crystal & symmetry & case & theory & remark & highest zone-center phonon [cm-1] & expt. \\
\hline
HfZrCB & No. 123 & - & r2SCAN & without LO-TO splitting & 586 & - \\
CdTl$_4$P$_4$S & No. 160 & using the CdIn$_4$P$_4$S cell parameters & PET-OMAD-S (machine-learned potential) & without LO-TO splitting & 338 & - \\
NbS$_2$ & No. 136 & at 2.5 GPa & HSE06 & without LO-TO splitting & 455 & NbS2 (3-layer polytype, R3m) at ambient pressure: highest zone-centre phonon = 450 cm⁻¹ (Raman spectroscopy) \\
Cd$_2$Sn$_2$P$_3$Sb & No. 5 & - & PBEsol & without LO-TO splitting & 323 & - \\
BaCa3Se4 & P4/mmm & - & PBEsol & without LO-TO splitting & 228 & - \\
LaTe$_2$ & No. 12 & uniaxial strain ε = +0.75% along [100] & r2SCAN & without LO-TO splitting & 152 & - \\
ZnSc$_2$O & No. 160 & - & MACE-MPA-0 (machine-learned potential) & without LO-TO splitting & 371 & - \\
Ge4S2SeTe & C2/m & - & PET-OMat-S (machine-learned potential) & without LO-TO splitting & 176 & - \\